When HfV3Si4 (Pmm2) is calculated with r2SCAN, the density of states within about 0.2 eV of the Fermi energy is 0.537 states/eV per atom.
When GaP (F-43m) is measured, the Poisson's ratio is 0.31 (single crystal) and the longitudinal speed of sound is 6.32 km/s (298 K). When GaP (sphalerite, F-43m) is measured, the Knoop hardness is 945 kgf/mm² (25 g load). We ran PBE on wurtzite GaP (P63mc) and found that its C13 is 30.16 GPa, its C33 is 174.2 GPa, its C44 is 41.64 GPa, its Poisson's ratio ν$_{H}$ in the Hill approximation is 0.229, its empirically predicted hardness H$_{V}$ is 7.637 GPa and its v$_{L}$ (polycrystal) is 5.995 km/s.
We ran PBE+D3 on CdCl$_{2}$ (R-3m, rhombohedral) (+3% (0001) biaxial strain) and found that its E(ε) − E(0) is 8.405 meV/atom and its mean biaxial stress (tension positive) is 1.876 GPa.
We ran PBEsol on Ge2SSe3 (C2) and found that its calculated band gap is 1.69 eV.
We ran MACE-MPA-0 (machine-learned potential) on In$_{2}$BP$_{3}$ (P3m1, trigonal) and found that its ΔH$_{f}$ is 0.12 eV per atom.
When ZnSO4 (Pnma) is measured, the volume is 11.48 Å³/atom (diffraction). We ran SevenNet-l3i5 (machine-learned potential) on ZnSO4 (F-43m) and found that its cell volume per atom is 20.1 Å3/atom.
We ran PBEsol on ScCu$_{2}$GaO$_{4}$ (C2/m, monoclinic) (remark: without LO-TO splitting) and found that its ω$_{max}$(Γ) is 692 cm⁻¹.
When K$_{3}$Bi (Fm-3m, cubic) (at 2 GPa) is calculated with WC (remark: doubtful), the orientationally averaged effective hole mass (harmonic average) is 0.319 m₀.
We ran PBEsol on a sheet of VSSe and found that its highest spin magnetic moment among all atomic sites is 0.639 Bohr magnetons.
Measurements on GaN (P63mc) find a volume of 11.52 Å³/atom (diffraction). When GaN is calculated with AM05, the cell volume per atom is 11.5 Å3/atom.
When RbCaInP$_{2}$ (P-4m2, tetragonal) is calculated with PBEsol+D3(BJ), the ΔH$_{f}$ is -0.50 eV per atom.
When PdAgCu$_{2}$ (P4/mmm, tetragonal) is calculated with PBE, the density of states within about 0.2 eV of the Fermi energy is 0.292 states/eV per atom.
Experiment gives unstrained LiAlO2 (P41212) a volume of 10.43 Å³/atom (345 K, diffraction). When α-LiAlO2 (R-3m) (+0.5% uniaxial strain along [0001]) is calculated with PET-OMat-S (machine-learned potential), the cell volume per atom is 8.3 Å3/atom.
When LaCu$_{2}$In (Fm-3m, cubic) is calculated with WC, the density of states within about 0.2 eV of the Fermi energy is 0.383 states/eV per atom and the Fermi velocity averaged over the Fermi surface is 5.401 10⁵ m/s.
When KCr$_{3}$O$_{8}$ (C2/m, monoclinic) (ε_[001] = +1%, uniaxial) is calculated with PBEsol (remark: doubtful: the gap is so narrow that the bands may be inverted), the orientationally averaged effective hole mass (harmonic average) is 2.351 m₀.
We ran MACE-MPA-0 (machine-learned potential) on trigonal Ti$_{2}$C (R-3m, rhombohedral) (-0.5% (10-10) biaxial strain) and found that its cell volume per atom is 13.1 Å3/atom.
We ran PBE on CdSSe$_{4}$ (Pmn2$_{1}$, orthorhombic) and found that its cell volume per atom is 36.2 Å3/atom.
We ran PBEsol on ordered ZnS$_{0.75}$Se$_{0.25}$ (P3m1, trigonal) and found that its cell volume per atom is 20.0 Å3/atom.
We ran PBE on AlNbO$_{4}$ (P2$_{1}$, monoclinic) and found that its calculated direct band gap is 2.749 eV.
When MnCoNiAl (P4mm) is calculated with PBE, the density of states within about 0.2 eV of the Fermi energy is 0.482 states/eV per atom, the spin polarisation near the Fermi level is 31.69 % and the highest spin magnetic moment among all atomic sites is 3.089 Bohr magnetons.
We ran r2SCAN on Sr2HfRuO6 (I4/m) (on the lattice of Sr2TiRuO6) and found that its density of states within about 0.2 eV of the Fermi energy is 0.240 states/eV per atom, its spin polarisation near the Fermi level is -100 % and its highest spin magnetic moment among all atomic sites is 1.431 Bohr magnetons.
We ran SevenNet-0 (machine-learned potential) on CoRhAl (Pmmm) and found that its cell volume per atom is 16.1 Å3/atom.
When TiSnS$_{4}$ (P-3m1, trigonal) (+0.8% (0001) biaxial strain) is calculated with PBE+D3(BJ), the cell volume per atom is 20.6 Å3/atom.
When HfO2 (monoclinic, P21/c) is measured, the formation enthalpy is -1144.7 kJ/mol, or -3.9547 eV/atom (298 K). When HfO2 (P42/nmc) is calculated with PBE, the ΔH$_{f}$ is -3.43 eV per atom.